Simulation summary

strontium platinum silver nitride Sr₂PtAgN [P4/mmm] by PET-OMAD-S (machine-learned potential) → wavenumber of the lowest-lying optical phonon at the Brillouin zone centre (negative if imaginary) 47.23 cm⁻¹
zirconium niobium rhenium sulfide ZrNb₂ReS₈ [P3m1] by r2SCAN+D3(BJ) (remark: without LO-TO splitting) → ω_max(Γ) 408 cm⁻¹
CsGaPH [P3m1] by DFT-r2SCAN → calculated Eg^dir 1.825 eV
calcium zinc gallium oxide CaZnGa₄O₈ [F4̄3m] by PET-MAD-S 1.6 (machine-learned potential) → average κL at 300 K 6.369 W/m·K, directionally averaged lattice thermal conductivity at 300 K without isotope scattering 6.406 W/m·K
SrLi₂GeS₂Se₂ [C2] by HISS → calculated band gap 3.06 eV
Al2Se2ClBr [Cm], on the lattice of Al2Te2ClBr by HSE06+D3 → wavenumber of the lowest-lying optical phonon at the Brillouin zone centre (negative if imaginary) 34.26 cm⁻¹
MgZn5Te6 [P3m1] by PBEsol+U → directionally averaged hole effective mass (harmonic mean) 0.309 mₑ
Mo-Nb compound Mo₃Nb [Cmcm] by PET-OMAD-S (machine-learned potential) → formation energy per atom -0.07 eV per atom
ordered In₀.₂₅Ga₀.₇₅P₀.₂₅Sb₀.₅As₀.₂₅ [Pmm2], -2% uniaxial strain along [001] by DFT-HSE06 → calculated Eg^dir 0.549 eV, ΔE vs. the undeformed cell 2.292 meV/atom, longitudinal stress in uniaxial tension (+) or compression (−) -1.356 GPa
calcium scandium titanium oxide CaSc₂TiO₆ [R3] by DFT-r2SCAN → wavenumber of the lowest-lying optical phonon at the Brillouin zone centre (negative if imaginary) 166.1 cm⁻¹, mean electronic dielectric constant ε∞ 4.494, isotropically averaged refractive index n(λ → ∞) 2.120, refractive index difference ne − no -0.075
Ta-Ru-Cu compound Ta₃Ru₄Cu [Pmmm], +4.5% uniaxial strain along [001] by DFT-PBEsol → wavenumber of the lowest-lying optical phonon at the Brillouin zone centre (negative if imaginary) 71.61 cm⁻¹
CdHgZn2S4 [R3m] by DFT-PBEsol (remark: without LO-TO splitting) → ω_max(Γ) 331 cm⁻¹
sodium strontium aluminum hydride NaSrAlH₆ [F4̄3m], +4.5% shear strain between [001] and [110] by DFT-r2SCAN → ΔE vs. the undeformed cell 1.873 meV/atom, tangential stress 1.185 GPa
BaHfSb2O8 [C2/m] by r2SCAN+D3(BJ) (remark: doubtful: it includes the strain energy of another functional's geometry) → formation energy per atom -2.27 eV per atom
W3Ir5 [Amm2] by MACE-MPA-0 (machine-learned potential) → bulk modulus 392 GPa
In₂B₃P₄As [R3m] by DFT-PBEsol → calculated band gap 0.00 eV
hafnium titanium tin carbide HfTi₂SnC₄ [P3m1] by DFT-r2SCAN → cell volume per atom 14.4 A^3/atom
IrPS [P2₁3] by r2SCAN-L → cell volume per atom 15.4 A^3/atom
barium lanthanum niobium oxide Ba₂LaNbO₆ [R3̄], +1.6% biaxial strain in the (0001) plane by DFT-r2SCAN → cell volume per atom 16.5 A^3/atom; vs experiment: unstrained Ba2LaNbO6 (C2/m): volume 15.61 Å³/atom (300 K, diffraction)
LiCa₄P₃N₆ [Im3̄m] by DFT-PBEsol → cell volume per atom 14.4 A^3/atom
Zr-Pd-Au-Al compound Zr₂PdAu₃Al₂ [P3m1] by HISS → calculated band gap 0.00 eV
GeAlSbSe [P3m1] by BEEF-vdW → cell volume per atom 30.3 A^3/atom
Ni-Pt-Cu compound NiPtCu₈ [P4/m], +1.6% biaxial strain in the (001) plane by GAM → cell volume per atom 12.9 A^3/atom
K2RhO2F [P-3m1] by DFT-r2SCAN (remark: doubtful) → electron effective mass m* 4.15 mₑ
Sn₃SSe₅ [P3m1] by r2SCAN+rVV10 → formation energy per atom -0.46 eV per atom
Ba-Ca-Cd compound BaCa₄Cd [P4/mmm], +3% biaxial strain in the (001) plane by HSEsol → calculated band gap 0.00 eV
AlSe [R-3m] by DFT-PBEsol → calculated Eg^dir 1.949 eV
ZnHg3S4 [P-43m] by DFT-HSE06 (remark: doubtful: it includes the strain energy of another functional's geometry) → formation energy referenced to the F4̄3m phases of ZnS and HgS 10.82 meV/atom
Ga₅Al₂SbAs₆ [R3m], +3% uniaxial strain along [11-20] by HISS+SOC → calculated band gap 0.62 eV
Cs2CoS2F [P-3m1] by SOGGA11 → formation energy per atom -0.83 eV per atom
Ti-Ta-W compound TiTa₂W₃ [Amm2] by DFT-PBEsol → bulk modulus 240 GPa
zirconium tantalum carbide ZrTaC [C2/m] by DFT-r2SCAN → ⟨d⟩ from the Ta site to its 3 NNs 2.166 Å